We ran HSE06 on CdGeP2 chalcopyrite (+0.5% biaxial strain in the (001) plane) and found that its a is 5.791 Å, its lattice parameter c is 10.78 Å, its theoretical density is 4.539 g/cc, its average nearest-neighbor distance ⟨d_NN⟩ is 2.398 Å, its min. Cd–1NN distance is 2.573 Å and its longest Cd–neighbour distance in the first coordination sphere is 2.573 Å. Experimentally, unstrained CdGeP2 (I-42d) has a = 5.741, c = 10.775 Å. Experimentally, unstrained CdGeP2 (chalcopyrite, I-42d) has a density of 4.62 g/cm³ (from lattice constants).

We ran r2SCAN on WIr5 (space group Cmmm, orthorhombic) and found that its E_form is -0.23 eV atom⁻¹.

When Hg2ZnSeTe2 (space group Imm2, orthorhombic) (-3.6% uniaxial strain along [100], other dimensions held) is calculated with PBEsol, the theoretical band gap is 0.00 eV.

When PbCdBr2I2 (space group C2/m, monoclinic) is calculated with r2SCAN+D3(BJ), the a is 15.19 Å, the lattice constant b is 4.300 Å, the lattice parameter c is 7.573 Å, the theoretical density is 5.621 g/cc, the average nearest-neighbor distance ⟨d_NN⟩ is 2.922 Å and the angle between the a and c axes of the conventional cell is 118.8 degrees.

We ran r2SCAN on RbAgSeTe2 (space group C2/c, monoclinic) and found that its E_form is -0.46 eV atom⁻¹.

We ran HSE06 on Au3AsSe4 (space group I-42m, tetragonal) and found that its average volume per atom is 25.5 Å^3/atom.

When In3Ga2P2Sb3 (space group R3m, rhombohedral) (+1% uniaxial strain along [0001]) is calculated with r2SCAN, the theoretical band gap is 0.00 eV.

We ran GAM on In2Al2AsSb3 (space group P-4m2) (on the lattice of In2Al2PSb3) (remark: without LO-TO splitting) and found that its top zone-centre optical mode is 320 cm-1.

We ran HSE06 on LaGa6 (space group P4/mmm) and found that its average volume per atom is 20.5 Å^3/atom.

We ran r2SCAN on Ca2Mg4Te5S (space group C2/m, monoclinic) and found that its isotropic aggregate V_P is 4.440 km/s, its polycrystalline shear wave velocity is 2.549 km/s and its Debye temperature from elastic constants is 281.8 K.

When Ge3Si2C (space group P3m1, trigonal) (+1.6% biaxial strain in the (11-20) plane) is calculated with SG4, the N(E) within ~0.2 eV of E_F is 0.112 states/eV per atom, the strain energy is 5.686 meV atom⁻¹ and the direction-averaged in-plane stress σ_ip (positive for tension) is 3.166 GPa.

When IrAgZn4Si2 (space group P-6m2, hexagonal) is calculated with PET-OMAD-S (machine-learned potential), the E_form is -0.07 eV atom⁻¹.